Calculated properties

Al2 B2 Ga1 Sb5 (R3m) by PET-OMat-S (machine-learned potential) => cell volume per atom 25.3 Å³/atom
Ag1 Al1 S2 (Pna2$_{1}$), external pressure of 6 GPa by DFT (r2SCAN) => cell volume per atom 19.7 Å³/atom [lab value: Ag1 Al1 S2 (P3m1) at ambient pressure: volume 18.14 Å³/atom (diffraction)]
BaAs2O4 (R-3m) by rVV10 => cell volume per atom 17.4 Å³/atom
Mo1 O4 Zn1 (C2/c) by DFT (r2SCAN) => cell volume per atom 11.4 Å³/atom [lab value: Mo1 O4 Zn1 (P-1): volume 14.27 Å³/atom (diffraction)]
β-KrF$_{2}$, external pressure of 2 GPa by BEEF-vdW => cell volume per atom 20.0 Å³/atom
Al1 O4 W1 (C2/m), -1% isotropic strain within the (001) plane by hybrid DFT (HSE06) => cell volume per atom 9.7 Å³/atom [lab value: unstrained Al1 O4 W1 (C2/m): volume 9.78 Å³/atom (diffraction)]
S2 Se2 Sn1 W1 (P-6m2) by DFT (LDA) => cell volume per atom 20.2 Å³/atom
Li4CuBr5 (R3m) by DFT (r2SCAN) => cell volume per atom 24.4 Å³/atom